According to PBE+D3(BJ), S2Se2TaV (space group P3m1, trigonal) (constrained to the TaMoS2Se2 lattice) has a near-Fermi-level density of states (DOS, window half-width ≈ 0.2 eV) of 0.608 states/eV per atom, a spin polarisation in the vicinity of the Fermi level of -19.08 % and a largest atomic spin magnetic moment of 0.802 μ_B.

At the DFT (PBE) level, Hg4Se3Sn2Te3 (space group Cm, monoclinic) shows a near-Fermi-level density of states (DOS, window half-width ≈ 0.4 eV) of 0.266 states/eV per atom.

At the DFT (PBEsol) level, Nb3CS2 (space group P-3m1) (at 9 GPa) shows a ΔV/V of -4.132 %.

According to DFT (PBEsol), HfNbO4 (space group I41md) (remark: doubtful: it includes the strain energy of another functional's geometry) has a heat of formation of -3.06 eV per atom.

At the PET-OMat-S (machine-learned potential) level, SeTl (space group I4/mcm, tetragonal) shows an average volume per atom of 30.4 Å³/atom. Experiment gives it a volume of 28.02 Å³/atom (diffraction).

At the DFT (PBEsol) level, Na4O9P2Ti (space group Cmme, orthorhombic) (+1% uniaxial strain parallel to [001]) (remark: without LO-TO splitting) shows a highest-frequency Γ mode without LO–TO splitting of 1153 cm-1.

At the DFT (PBEsol) level, CdIn8Ni (space group C222, orthorhombic) shows a density ρ of 7.608 g/cm3, an average nearest-neighbor distance of 2.683 angstrom, a cell length a of 6.669 angstrom, a b-axis lattice constant of 11.09 angstrom, a lattice parameter c of 6.434 angstrom and an average In-site bond length (first coordination sphere) of 2.657 angstrom.

According to DFT (LDA), As2Cl2NbSc (space group P-6m2, hexagonal) has a near-Fermi-level density of states (DOS, window half-width ≈ 0.2 eV) of 0.659 states/eV per atom.

At the PET-OMAD-S (machine-learned potential) level, H2ZrWO6 (space group R-3) shows a lowest optical phonon frequency at Γ (imaginary shown as negative) of -1410 cm-1.

According to optB88-vdW, BiCs2F6Na (space group Fm-3m, cubic) has a Poisson's ratio (Voigt–Reuss–Hill average) of 0.273, a polycrystalline longitudinal elastic wave velocity v_l of 3.755 km/s, an aggregate shear-wave velocity V_S of 2.097 km/s and a Θ_D (elastic) of 258.9 K.

According to DFT (r2SCAN), CoF9Fe2K3 (space group P4/mmm, tetragonal) has a largest atomic spin magnetic moment of 3.750 μ_B.

According to MACE-MPA-0 (machine-learned potential), SiSn (space group P3m1, trigonal) (+1% biaxial strain parallel to (11-20)) has an E_strain of 1.551 meV/atom and a mean in-plane stress (negative in compression) of 0.906 GPa.